Within r2SCAN meta-GGA, Y6Ir3CoNi2Zn3 (space group #44) (uniaxial strain ∥ [001]: -2.25%) is found to have a mean density of states in a window of roughly ±0.4 eV centred on E_F of 0.631 states/eV per atom.

C6H3F3 (space group #15) (6 GPa) was studied in r2SCAN+D4, where its volume equals 8.4 A^3/atom. As measured, C6H3F3 (C2/c) at ambient pressure has a volume of 11.65 Å³/atom (233 K, diffraction).